Calculated properties

compound; space group; system; theory; remark; result; expt.
germanium monoselenide; -; two-dimensional crystal, +6% in-plane biaxial strain; HSE06@PBE; -; ionization potential (IP) 5.62 eV; -
trigonal ordered Mg₀.₅Zn₀.₅O; P3̄m1; +2.4% uniaxial strain parallel to [112̄0]; rigid-ion Morse (force field); -; V/N 9.4 Å³/atom; -
rhombohedral ordered LiIn₀.₇₅Ga₀.₂₅Se₂; R3m; +1% biaxial (0001) strain at constant perpendicular cell length; PBE; -; "strain energy 1.156 meV atom⁻¹; ⟨σ∥⟩ (tension positive) 0.818 GPa"; -
trigonal Ta₂Zn₂Mn₂O₉; P3̄c1; -; PBE+U; -; V/N 11.8 Å³/atom; -
tetragonal In₈IrLa₂; P4/mmm; -; PBEsol; -; V/N 24.4 Å³/atom; volume = 24.79 Å³/atom (293 K, diffraction)
orthorhombic FeVP; Pnma; -; PBE; -; ΔHf -0.83 eV/atom; -
trigonal Co₃NiSiSn; P3m1; -; LDA; doubtful: it includes the strain energy of another functional's geometry; ΔHf -0.22 eV/atom; -
cubic carbon; Fd3̄m; -; r2SCAN; -; "a-axis length 3.560 angstrom; ρ 3.536 g/cc; mean nearest-neighbor separation 1.542 angstrom; minimum distance from C to any other atom 1.542 angstrom"; a = 3.56 Å (diamond), density = 3.51 g/cm³ (diamond, type IIa)
InBAs2; P3m1; on the lattice of InBP2; PBEsol; -; "mean nearest-neighbor separation 2.146 angstrom; average distance from the As site to its first coordination shell 2.109 angstrom"; -
orthorhombic MoTaGe₂Si₂; Amm2; -; r2SCAN; doubtful: it includes the strain energy of another functional's geometry; ΔHf -0.23 eV/atom; -
rhombohedral Al₂CS; R3m; -3.6% biaxial (0001) strain at constant perpendicular cell length; PBE+D3; -; computed minimum vertical band gap 1.634 eV; -
rhombohedral GaZnPtLa; R3m; -; PET-OMAD-S (machine-learned potential); -; V/N 20.7 Å³/atom; -
tetragonal VCuOTe; P4/nmm; (001) plane strained biaxially by -0.5%; PBEsol; -; "DOS near EF (about ±0.2 eV) 0.491 states/eV per atom; spin polarisation near the Fermi level 74.78 %; highest spin magnetic moment among all atomic sites 1.985 μ_B; strain energy 0.464 meV atom⁻¹; ⟨σ∥⟩ (tension positive) -0.980 GPa"; -
monoclinic ordered RuGe₀.₅Si₀.₅; P2₁; -; LDA; doubtful: it includes the strain energy of another functional's geometry; ΔHf -0.46 eV/atom; -
orthorhombic MoZrS₂; Pmm2; -; PBE; -; "ρ 6.475 g/cc; mean nearest-neighbor separation 2.537 angstrom; a-axis length 3.313 angstrom; b-axis length 3.366 angstrom; lattice constant c 5.779 angstrom; average of the 6 shortest interatomic distances from the Mo site 2.522 angstrom"; -
Zn4Se3Te; Cm; -; Stillinger-Weber (force field); without LO-TO splitting; highest phonon wavenumber at q = 0 (without LO–TO splitting) 327 cm⁻¹; -
Li2TaAsO6; R3; on the lattice of Li2TaNbO6; PBE; -; computed minimum vertical band gap 2.630 eV; -
trigonal PbAlIn₂Sr₂; P3m1; +3.6% uniaxial strain parallel to [11̄00]; PBEsol; -; DOS near EF (about ±0.2 eV) 0.538 states/eV per atom; -
orthorhombic Re₃WO₁₂; Pmm2; -; LDA; -; ΔHf -1.92 eV/atom; -
HfZr2N3; P-3m1; +1% biaxial strain in the (0001) plane; PBE; -; lattice strain Δd/d0 of the (0001) planes -0.878 %; -
VOCl; -; sheet; PW91; -; total magnetic moment per atom 0.67 μB/atom; -
monoclinic Ti₂CN; C2/m; C2/m configuration; GFN1-xTB (tight binding); -; V/N 9.5 Å³/atom; -
tetragonal ordered CdSe₀.₅Te₀.₅; P4̄m2; -; PBE; -; relative total energy (R3m phase taken as zero) -3.68 meV atom⁻¹; -
tetragonal InCaRbP₂; P4̄m2; (001) plane strained biaxially by +1.2%; PBEsol; -; V/N 33.8 Å³/atom; -
monoclinic ordered NaGa₀.₅Al₀.₅O₂; C2/m; -; PBEsol; -; "a-axis length 10.78 angstrom; b-axis length 2.931 angstrom; lattice constant c 5.087 angstrom; ρ 4.323 g/cc; mean nearest-neighbor separation 2.056 angstrom; conventional unit-cell parameter β 99.09 deg"; -
NaZnF3; Pnma; -; MS2; doubtful: it includes the strain energy of another functional's geometry; ΔHf -2.39 eV/atom; formation enthalpy = -1344 kJ/mol (powder, 298 K, solution calorimetry in nitric acid)
monoclinic C2S; P2₁/c; -; PBE+D3(BJ); -; ΔHf -3.13 eV/atom; formation enthalpy = -2307.5 kJ/mol (β)
tetragonal Ca₂BaPAs; P4mm; (100) plane strained biaxially by -0.8%; SevenNet-l3i5 (machine-learned potential); -; "strain energy 0.763 meV atom⁻¹; ⟨σ∥⟩ (tension positive) -0.409 GPa"; -
rhombohedral AlFeBi₂O₆; R3; (112̄0) plane strained biaxially by +0.8%; PBE; doubtful; hole effective mass mh* harmonically averaged over directions 3.049 m₀; -
monoclinic WPbO₅; Pm; -; PBEsol; doubtful; hole effective mass mh* harmonically averaged over directions 1.996 m₀; -
ZrPdSi2; Pmn21; -; PBE; -; V/N 15.9 Å³/atom; -
MgSnO2; P21/m; -0.5% uniaxial strain along [010]; PBEsol; -; V/N 15.8 Å³/atom; -